Simulation summary

compound & symmetry & system & theory & remark & result & expt. \\
\hline
Ba2CdH6 & I4/mmm & In substituting for Cd, 1 in 5 & PET-OMat-S (machine-learned potential) & - & substitution energy 0.6 eV & - \\
Sr2FeAlO6 & P4/mmm & neutral O vacancy (next to 1 Al and 1 Fe), 40-atom cell, from the pure elements & HSE06 & doubtful: it includes the strain energy of another functional's geometry & formation energy E$_{f}$ -0.5 eV & - \\
NaFeO$_{2}$ & Pc & substitutional chlorine on the oxygen site ($\mathrm{Cl_{O}}$) (site 2 of 2), 1 out of 16 & HSE06 & - & substitution energy 1.7 eV & - \\
ScV$_{2}$Ga$_{4}$ & I4/mmm & - & r²SCAN & - & a 6.449 Å; unit-cell parameter c 5.150 Å & a = 6.432, c = 5.216 Å (experimental value quoted from Grin et al.) \\
Pb$_{2}$CdO$_{2}$Cl$_{2}$ & C2/m & atomically thin sheet, 2-layer & LAK & - & ionization potential 6.0 eV & - \\
Ba$_{2}$CoAgN & P4/mmm & substitutional boron on the nitrogen site ($\mathrm{B_{N}}$), 1 out of 6 & MACE-MPA-0 (machine-learned potential) & - & substitution energy 2.2 eV & - \\
WTiMo2Te8 & P-6m2 & P substituting for Te (site 1 of 4), 1 in 24 & r2SCAN+rVV10 & - & a 3.582 Å; unit-cell parameter c 27.93 Å; mean distance between the dopant and its 3 nearest neighbours 2.396 Å; change in average atomic volume -1.328 % & - \\
KCrC$_{4}$H$_{4}$O$_{10}$ & C2/m & - & LDA & doubtful: the moment doesn't fit the electron count, so bands are partly filled on this k-mesh & highest spin moment of any atom 0.435 μ_B & - \\
Ca2Ni3ZnSi4 & P-4m2 & neutral Si vacancy (site 3 of 3), 30-atom cell & OFR2 & - & DOS within ~0.4 eV of E$_{F}$ 0.476 states/eV per atom & - \\
Ti$_{2}$Ni$_{2}$Al & P4/mbm & - & SevenNet-l3i5 (machine-learned potential) & - & lowest zone-center optical phonon frequency (negative if imaginary) 104.6 cm-1 & - \\
MoSSe & Pmmn & atomically thin sheet, 1-layer slab & rVV10 & - & conduction band minimum below the vacuum level 4.3 eV & - \\
BeZnSn$_{2}$As$_{4}$ & I-42m & - & HSE06 & - & theoretical E$_{g}$ 0.8 eV & - \\
SbAs$_{2}$Se$_{6}$ & C2/c & - & PBEsol & without LO-TO splitting & highest-frequency Γ mode without LO–TO splitting 233 cm-1 & - \\
filled skutterudite SrPt$_{4}$Ge$_{12}$ & - & substitutional gallium on the germanium site ($\mathrm{Ga_{Ge}}$), 1 out of 24 & N12 & doubtful: it includes the strain energy of another functional's geometry & substitution energy 0.1 eV & - \\
ordered In$_{0.6}$Ga$_{0.4}$P & I-4m2 & (100) surface plane, 6.0 Å slab & LDA & - & conduction band minimum below the vacuum level 5.0 eV & - \\
BaSi$_{2}$ & P4$_{3}$32 & substitutional aluminum on the silicon site ($\mathrm{Al_{Si}}$), 1 out of 32 & LDA & doubtful: the moment doesn't fit the electron count, so bands are partly filled on this k-mesh & net μ$_{spin}$ per cell 0.540 μ_B; highest spin moment of any atom 0.093 μ_B & - \\
Fe$_{5}$Ni$_{6}$Ge & Immm & - & PBEsol & - & polycrystalline P-wave velocity 6.115 km s⁻¹; transverse wave speed c$_{T}$ in a polycrystalline solid 3.240 km s⁻¹; Θ$_{D}$ (elastic) 486.2 K & - \\
Cu$_{3}$PSe$_{4}$ & Pmn2$_{1}$ & substitutional silver on the copper site ($\mathrm{Ag_{Cu}}$) (site 1 of 2), 1 out of 12 & HSE06 & doubtful: it includes the strain energy of another functional's geometry & substitution energy 0.2 eV & - \\
AmOCl & P4/nmm & - & HSEsol & - & net magnetic moment μ 2.0 μ_B/atom & - \\
Pb$_{4}$CdS$_{3}$Se$_{2}$ & I4mm & - & r²SCAN & - & V/N 27 Å³ per atom & - \\
TiCl$_{2}$ & C2/m & atomically thin sheet, 1-layer slab & HSE06+D3 & - & ionization potential 5.2 eV & - \\
Ti$_{3}$Ta$_{3}$GeSi$_{2}$ & P-62m & - & HSE06 & - & heat of formation -0.7 eV per atom & - \\
ordered BaMg$_{0.75}$Zn$_{0.25}$ & P4/mmm & substitutional gallium on the zinc site ($\mathrm{Ga_{Zn}}$), 1 out of 4 & PBEsol & - & DOS within ~0.4 eV of E$_{F}$ 0.913 states/eV per atom & - \\
AlGa4N3As2 & P1 & - & r²SCAN & doubtful & harmonic mean of the directional hole effective masses 1.215 m₀ & - \\
LaAgSeTe & P21/c & Co substituting for Ag, 25% Co & PBEsol+DMFT & - & largest long-lived d-shell local moment in the paramagnetic state 1.934 μ_B; maximum equal-time d-shell moment 2.000 μ_B & - \\
Ba2Cu3AgO4 & C2/m & - & r²SCAN & - & threshold energy for strong absorption (10 per micrometer) 2.656 eV; 589 nm reflectivity 20.97 %; index of refraction n for 589 nm light 2.688; extinction coefficient k at 589 nm 0.056; index of refraction n for 193 nm light 1.762; extinction coefficient k at 193 nm 1.166 & - \\
Hf2RhZn & P4/mmm & (110) surface, 9.3 Å film & r²SCAN & - & work function Φ 4.2 eV & - \\
ordered Hf$_{0.5}$Ti$_{0.5}$TaSi & Fmm2 & - & PBEsol & - & DOS within ~0.4 eV of E$_{F}$ 0.533 states/eV per atom; ΔH$_{mix}$ relative to TiTaSi (I4/mmm) and HfTaSi (I4/mmm) 11.95 meV atom⁻¹ & - \\
Zr$_{4}$N$_{5}$ & I4/m & - & LDA & - & DOS within ~0.2 eV of E$_{F}$ 0.197 states/eV per atom & - \\
Ti$_{2}$Ni & I4/mmm & (001) surface plane, 14.4 Å slab & PBEsol & - & DOS within ~0.2 eV of E$_{F}$ 1.130 states/eV per atom; spin polarisation in the vicinity of the Fermi level 25.35 %; highest spin moment of any atom 0.915 μ_B & - \\
NaHgF3 & R3c & (11-20) surface, 11.7 Å film & PET-MAD-S 1.6 (machine-learned potential) & - & surface energy 0.3 J m⁻² & - \\
MgTiAu$_{4}$ & Cmmm & (010) surface plane, 8.6 Å slab & r²SCAN & - & DOS within ~0.2 eV of E$_{F}$ 0.801 states/eV per atom & - \\